First-principles data

Task: estimate the r²SCANh result for Sr2TeS (R-3m).
Answer: net moment 0.00 μB per atom

Task: estimate the r²SCAN result for Ga6CoFe (Cmmm).
Answer: volume 15.5 Å³ per atom

Task: estimate the r²SCAN result for strontium zinc oxide (P-4m2).
Answer: density 5.50 g/cm³, energy above competing phases 151 meV/atom and cohesive energy 4.41 eV/atom

Q: What does r²SCAN give for TiB3O6 (Pnma)?
A: The shear modulus is 25 GPa and the Young's modulus is 62 GPa.

Q: What does r²SCANh give for Sc15AuGe8Se32 (C2/m)?
A: The energy of formation is -1.33 eV per atom.

Q: What does G₀W₀@r²SCAN give for zinc blende aluminium phosphide (F-43m)?
A: The calculated least direct gap by G0W0 with spin-orbit coupling is 4.50 eV and the calculated excess of the least direct gap over the band gap by G0W0 with spin-orbit coupling is 1.86 eV.

Q: What does PBEsol against the same mixture relaxed again give for CuPd3As8 (R-3) (compare: mixture)?
A: The energy in PBEsol above the mixture of its competing phases is 27 meV per atom.

Task: estimate the r²SCAN+rVV10 result for YTl2Sb4O12Cl (Cm).
Answer: net moment 0.00 μB per atom

Q: What does BEEF-vdW give for Sr3NaSbO6 (R-3c)?
A: The calculated band gap is 2.96 eV.

Q: What does r²SCAN give for Au7Pd3 (C2/m)?
A: The shear modulus is 32 GPa and the Young's modulus is 91 GPa.

Task: estimate the r²SCAN result for the v_In^{×} defect in Ti4InN5 (R-3m) (In-rich).
Answer: defect formation energy -2.18 eV

Task: estimate the HSE06, on the structure from r²SCAN+U result for Sr7PbCu16O24 (Pmmm).
Answer: electronic permittivity 4.75

Q: What does r²SCAN give for the (100) surface of NaMg16Zn15HTe31 (Cm)?
A: The surface energy is 0.34 J/m².

Task: estimate the HSEsol result for bismuth trioxide (P-421c).
Answer: volume 16.6 Å³ per atom
In the lab, Bi2O3 (P-421c) shows a volume of 16.91 Å³/atom (diffraction).

Task: estimate the r²SCAN result for Nb3O4N2 (I4/mcm).
Answer: calculated band gap 0.00 eV

Task: estimate the r²SCAN result for TcTi8Ca7O24 (Pmm2).
Answer: energy of formation -3.28 eV per atom